1. InAlSb2 (R3m, no. 160), at 0.5 GPa: HSE06@PBE theoretical energy gap 0.86 eV
2. fluorite-type cobalt disilicide, -4.5% biaxial strain in the (001) plane, other dimensions held: GFN1-xTB (tight binding) energy relative to the unstrained structure 73.99 meV per atom, mean in-plane stress (negative in compression) -22.08 GPa
3. La2ScRuO6 (P4/mmm): GGA-PBEsol mass density 6.889 g/cm^3, nearest-neighbor distance averaged over all atoms 2.140 Å, cell length a 3.967 Å, c-axis length 7.965 Å, mean distance d_avg of the 6 nearest atoms from the Sc site 1.995 Å
4. titanium monoantimonide (P6_3/mmc, no. 194): PET-OMat-S (machine-learned potential) mean atomic volume 21.9 Å^3/atom
5. InGaN2 (P3m1), +1.2% uniaxial strain along [0001]: PET-OMAD-S+D3(BJ) (machine-learned potential) lowest optical phonon frequency at Γ (imaginary shown as negative) 99.72 cm^-1
6. Ga8As7P (P3m1, no. 156), -1.6% biaxial strain in the (0001) plane: GGA-PBEsol (remark: without LO-TO splitting) highest-frequency Γ mode without LO–TO splitting 365 cm^-1
7. NaCr11O17 (R3m, no. 160): PBE+U mean atomic volume 12.9 Å^3/atom
8. Y3AlN4 (Cmmm, no. 65), Immm order with 42% unlike pairs: GGA-PBEsol mean atomic volume 13.0 Å^3/atom
9. gray antimony (Sb), at 8 GPa: GGA-PBE (remark: doubtful) density of states N(E) averaged over approximately EF ± 0.2 eV 0.194 states/eV per atom
10. Ti4ZrN5 (R-3m, no. 166): PET-OMat-S (machine-learned potential) (remark: without LO-TO splitting) highest-frequency Γ mode without LO–TO splitting 570 cm^-1
11. SnSSe, ultrathin sheet: HSE03 electron affinity χ 5.07 eV
12. B3 zinc oxide, -1% biaxial strain in the (111) plane: Tersoff (force field) energy relative to the unstrained structure 1.645 meV per atom, mean in-plane stress (negative in compression) -2.257 GPa
13. bcc iron (Im-3m, no. 229): GGA-PBE mean atomic volume 11.5 Å^3/atom; vs measured: volume 11.70 Å³/atom (8 K, diffraction)
14. CaSn (Cmcm, no. 63), on the lattice of CaAg: r²SCAN (remark: doubtful) average vF 4.619 10⁵ m/s
15. Sn2CSiO8 (C2, no. 5): MACE-MPA-0+D3(BJ) (machine-learned potential) (remark: doubtful: it relaxed to a cell whose proportions differ from the given one's by over 8%) bulk modulus K 20 GPa
16. BaSrPb2O6 (Cmmm, no. 65): GGA-PBE bulk modulus K 102 GPa
17. Hf2ZrO6 (P-3m1), at 2.5 GPa: GGA-PBEsol theoretical energy gap 3.52 eV
18. CdBeSeTe (P3m1, no. 156): r²SCAN theoretical minimum vertical band gap 0.947 eV
19. WGeO4 (Cmmm, no. 65): AM05 (remark: without LO-TO splitting) highest-frequency Γ mode without LO–TO splitting 672 cm^-1
20. TaNbW2Se8 (Pm, no. 6): WC density of states N(E) averaged over approximately EF ± 0.4 eV 0.595 states/eV per atom
21. hexagonal La2O3 (P-3m1), -1.6% biaxial strain in the (0001) plane: HSE06@PBE theoretical energy gap 5.81 eV; vs measured: unstrained La2O3 (P-3m1): band gap 6.0 eV (approximate)
22. matlockite (PbFCl): GGA-PBE cell length a 4.143 Å, c-axis length 7.369 Å, mass density 6.869 g/cm^3, nearest-neighbor distance averaged over all atoms 2.751 Å; vs measured: a = 4.106, c = 7.23 Å (matlockite, 299 K, X-ray diffraction), density 7.05 g/cm³ (tetragonal, 298 K)
23. NbZr2O6 (P-3m1, no. 164): r²SCAN mass density 6.368 g/cm^3, nearest-neighbor distance averaged over all atoms 2.173 Å, cell length a 3.573 Å, c-axis length 8.758 Å, mean distance d_avg of the 8 nearest atoms from the Nb site 2.164 Å
24. RuGe (F-43m): GGA-PBEsol mean atomic volume 19.9 Å^3/atom